Calculated properties

| Compound | Space group | Case | Method | Remark | Result | experimental value |
|---|---|---|---|---|---|---|
| ordered MgS0.25Se0.25Te0.5 | C2/m | - | SevenNet-0 (machine-learned potential) | - | mean atomic volume 23 Å³/atom | - |
| MgHfBi | P4/nmm | - | HSE06 | doubtful: it includes the strain energy of another functional's geometry | enthalpy of formation -0.3 eV/atom | - |
| L12 TaIr3 | Pm-3m | - | PBEsol | - | mean atomic volume 15 Å³/atom | volume 14.67 Å³/atom (diffraction) |
| InMnVF6 | P312 | -3.6% axial strain in the [11-20] direction | PBEsol+U | - | total magnetic moment per atom 0.8 Bohr magnetons per atom | - |
| C4N5Te3 | P-1 | - | r2SCAN+D3(BJ)-ATM+SOC | doubtful: it includes the strain energy of another functional's geometry | enthalpy of formation 0.5 eV/atom | - |
| FeTa2TeS5 | Cm | - | rVV10 | - | enthalpy of formation -0.8 eV/atom | - |
| Li2BeSn | F-43m | - | r2SCAN | - | ν_VRH 0.148; polycrystalline longitudinal sound velocity 5.402 km/s; v_t (polycrystal) 3.471 km/s; elastic Debye temperature θ_D 461.0 K | - |
| In3PAsSb | Pm | +1% biaxial strain in the (001) plane | r2SCAN | - | computed band-gap energy 0.0 eV | - |